{"formula": "Pd4Pt4Ag", "sg": "I4/mmm", "xc": "r2SCAN+SOC", "density of states within about 0.4 eV of the Fermi level [states/eV per atom]": 1.253}
{"formula": "Y2Si3", "sg": "Fdd2", "xc": "HSE06", "density of states within about 0.2 eV of the Fermi level [states/eV per atom]": 0.339}
{"formula": "Ga3LuSiGe3O14", "sg": "C2/m", "xc": "r²SCAN", "volume [Å³/atom]": 9.7}
{"formula": "BaIrH6", "sg": "R-3m", "xc": "r²SCAN", "formation energy [eV/atom]": -0.20}
{"formula": "CaMgZn2In", "sg": "I-4m2", "xc": "GGA-PBEsol", "remark": "without LO-TO splitting", "highest zone-center phonon frequency [cm-1]": 237}
{"formula": "Nb3ZrTa8", "sg": "C2/m", "xc": "GGA-PBEsol", "mean distance from Nb to its 8 nearest neighbours [Å]": 2.855, "mean distance from Zr to its 8 nearest neighbours [Å]": 2.901}
{"formula": "Zn3MgS4", "sg": "P-43m", "case": "-3% biaxial strain in the (001) plane", "xc": "HSE06", "calculated band gap [eV]": 3.60, "observed": "Zn0.75Mg0.25S (alloy, P63mc): band gap = 3.95 eV (film, 300 K, optical transmission)"}
{"formula": "CaGeO3", "sg": "Cmcm", "xc": "PET-MAD-S 1.6 (machine-learned potential)", "mean lattice thermal conductivity at 300 K [W/(m K)]": 18.15, "mean lattice thermal conductivity at 300 K with a single isotope of each element [W/(m K)]": 18.59}
{"formula": "Nb2HfC2", "sg": "R-3m", "xc": "r²SCAN", "volume [Å³/atom]": 13.5}
{"formula": "ZnAu2Ge", "sg": "Fm-3m", "xc": "GGA-PBEsol", "volume [Å³/atom]": 16.7}
{"formula": "SrYAuSTe2", "sg": "Cmcm", "case": "on the lattice of SrLaAuSTe2", "xc": "HSE06", "calculated band gap [eV]": 1.61}
{"formula": "In2MgBa", "sg": "Fm-3m", "xc": "GGA-PBEsol", "remark": "without LO-TO splitting", "highest zone-center phonon frequency [cm-1]": 138}
{"formula": "Ca2AlTaO6", "sg": "R-3", "xc": "GGA-PBEsol", "volume [Å³/atom]": 11.1}
{"formula": "Al2GaP3", "sg": "Imm2", "case": "at 4 GPa", "xc": "HSE06", "calculated smallest direct gap [eV]": 2.564}
{"formula": "GaMn2LiO4", "sg": "I-42m", "xc": "MACE-MPA-0 (machine-learned potential)", "remark": "not the ground state", "bulk modulus [GPa]": 94}
{"formula": "Zn5Cd2MgS8", "sg": "P3m1", "xc": "mBJ", "mean electron effective mass [m_e]": 0.29}
{"formula": "Na2RbCs3P2", "sg": "P3m1", "xc": "r²SCAN", "mean electron effective mass [m_e]": 0.20}
{"formula": "CdSc2Mg", "sg": "Fm-3m", "case": "on the lattice of MgSc2In", "xc": "HSE03", "calculated band gap [eV]": 0.00}
{"formula": "Zn5Zr", "sg": "Cmmm", "xc": "PET-MAD-S 1.6 (machine-learned potential)", "bulk modulus [GPa]": 89}
{"formula": "AlCu2BSe4", "sg": "I-4", "xc": "PET-MAD-S 1.6 (machine-learned potential)", "remark": "without LO-TO splitting", "highest zone-center phonon frequency [cm-1]": 526}
{"formula": "Pt6W3Cr2V", "sg": "C2/m", "xc": "GGA-PBEsol", "Poisson's ratio (Hill average)": 0.262, "longitudinal speed of sound in a polycrystal [km/s]": 5.170, "transverse speed of sound in a polycrystal [km/s]": 2.934, "elastic Debye temperature [K]": 399.3}
{"formula": "Sn5S2Se3", "sg": "R-3m", "xc": "GGA-PBEsol", "formation energy [eV/atom]": -0.45}
{"formula": "MoNbTa", "sg": "I4/mmm", "xc": "WC", "calculated band gap [eV]": 0.00}
{"formula": "HAlS2", "sg": "R3m", "xc": "HSE06", "volume [Å³/atom]": 17.0}